DFT results

Formula & Symmetry & System & Theory & Remark & Result & expt. \\
\hline
Ba$_{3}$BiO & Pm$\bar{3}$m & - & r²SCAN & - & bulk modulus 41 GPa & - \\
Ca$_{2}$GaIr$_{2}$Si & P4mm & - & GGA-PBEsol & - & density of states within about 0.4 eV of the Fermi level 0.432 states/eV per atom & - \\
As$_{2}$Ga$_{5}$P$_{2}$Sb & R3m & at p = 1.5 GPa & r²SCANh & - & volume 22.3 Å³/atom & - \\
MoN$_{3}$TiZr & Imm2 & - & GGA-PBEsol & - & calculated band gap 0.00 eV & - \\
Mo2Ag2Cu & I4mm & - & GGA-PBEsol & - & elastic constant C33 229.7 GPa; elastic constant C44 95.51 GPa; Poisson's ratio (Hill average) 0.352; longitudinal speed of sound in a polycrystal 5.113 km/s; transverse speed of sound in a polycrystal 2.444 km/s; elastic Debye temperature 332.6 K & - \\
Al$_{3}$GaN$_{4}$ & R$\bar{3}$m & -2% (0001) biaxial strain & WC & - & calculated band gap 3.14 eV & Al0.75Ga0.25N (alloy, wurtzite, P63mc): band gap 5.25 eV (film, 300 K, deep-UV photoluminescence) \\
MgZn2WO6 & R3 & - & LMBJ & - & electron effective mass 2.47 m_e & - \\
Al$_{4}$GaInSb$_{6}$ & P3m1 & - & GGA-PBEsol & doubtful & lattice thermal conductivity along the c axis at 300 K 7.855 W/(m K) & - \\
HRbS & P2$_{1}$/m & - & GGA-PBEsol & without LO-TO splitting & highest zone-center phonon 2563 cm-1 & - \\
Sc3NiAu2 & P4/mmm & - & PET-OMat-S (machine-learned potential) & - & volume 18.4 Å³/atom & - \\
CoGe$_{2}$Pt$_{7}$ & Cm & - & r²SCAN & - & mean distance from the Co site to its 11 nearest neighbours 2.763 Å & - \\
Cu$_{2}$RuTa & I4/mmm & - & PET-MAD-S 1.6 (machine-learned potential) & - & elastic constant C44 114.5 GPa; Poisson's ratio (Hill average) 0.375; longitudinal speed of sound in a polycrystal 4.550 km/s; transverse speed of sound in a polycrystal 2.035 km/s; elastic Debye temperature 286.2 K & - \\
orthorhombic AlKRbF$_{5}$ & No. 47 & - & r²SCAN+D3(BJ) & - & formation energy -3.54 eV/atom & - \\
AlIn$_{5}$P$_{4}$Sb$_{2}$ & P3m1 & - & r²SCAN+D4 & - & volume 27.4 Å³/atom & - \\
MgAl2O4 & Cmcm & +0.75% uniaxial strain along [100] & r²SCAN & - & lowest optical phonon at the zone centre (negative if imaginary) 114.6 cm⁻¹; mean electronic relative permittivity 3.095; long-wavelength refractive index (mean over directions) 1.759 & unstrained MgAl2O4 (Fd-3m): electronic permittivity 3 (from n squared), refractive index 1.72 (mean index) \\
Mo$_{2}$SeTe$_{3}$ & Pm & +3% strain along the [100] axis, no transverse cell relaxation & rVV10 & - & density of states within about 0.2 eV of the Fermi level 0.408 states/eV per atom; energy relative to the unstrained cell 9.507 meV/atom; uniaxial stress, positive in tension 3.694 GPa & - \\
Rb3Li2I5 & Immm & - & LDA & - & volume 33.9 Å³/atom & - \\
Ru$_{2}$Si & Fm$\bar{3}$m & at p = 12 GPa & LDA & - & volume 13.5 Å³/atom & - \\
Cl$_{6}$KV & R$\bar{3}$ & at the lattice parameters of RbVCl$_{6}$ & GGA-PBEsol & doubtful & mean electronic relative permittivity 5.725; long-wavelength refractive index (mean over directions) 2.393 & - \\
CuGaMg$_{2}$S$_{4}$ & I$\bar{4}$ & - & PBEsol+U & - & hole mass (harmonic mean over directions) 0.617 m_e & - \\
Fr2RbK3H6 & Cm & - & r²SCAN & - & density 3.345 g/cm³; mean distance to the nearest neighbour 2.936 Å; lattice constant a 22.20 Å; lattice constant b 4.230 Å; lattice constant c 7.335 Å; β of the conventional cell 109.3 ° & - \\
CaI$_{6}$Mg$_{2}$ & C2/m & - & PBEsol+SOC & - & calculated band gap 3.04 eV & - \\
CsIO3 & R3m & - & HSE & - & calculated band gap 4.55 eV & band gap 4.2 eV (powder) \\
epsilon-FeSi-type NiSi & - & - & LDA & - & density of states within about 0.2 eV of the Fermi level 0.321 states/eV per atom & - \\
FeIr$_{7}$ & Fm$\bar{3}$m & at p = 20 GPa & HISS & not the ground state & volume 13.1 Å³/atom & - \\
AlAsC$_{2}$Mo$_{4}$ & P$\bar{6}$m2 & at the lattice parameters of Nb$_{4}$AlC$_{2}$As & HSE & - & density of states within about 0.2 eV of the Fermi level 0.536 states/eV per atom & - \\
AlAsO4 & F-43m & - & GGA-PBEsol & - & volume 20.1 Å³/atom & AlAsO4 (P3121): volume 13.66 Å³/atom (diffraction) \\
C$_{2}$N$_{2}$Ti$_{7}$Zr & Imm2 & - & r²SCAN & - & mean distance from Ti to its 3 nearest neighbours 2.108 Å & - \\
LaRh$_{2}$Zn$_{3}$ & P6/mmm & +2% strain applied along the [1$\bar{1}$00] axis & GGA-PBEsol & - & volume 17.1 Å³/atom & - \\
CaGaLuSi & Amm2 & at the lattice parameters of CaLaGaSi & HSE & doubtful & mean Fermi velocity 3.308 10⁵ m/s & - \\
Sc3Co6CdIn2 & C2/m & - & rev-vdW-DF2 & doubtful: it includes the strain energy of another functional's geometry & energy of mixing from ScCo2In and ScCo2Cd in the P4/mmm structure -6.913 meV/atom & - \\
Pt7Cu & Fm-3m & - & HSE & doubtful & density of states within about 0.2 eV of the Fermi level 0.782 states/eV per atom & - \\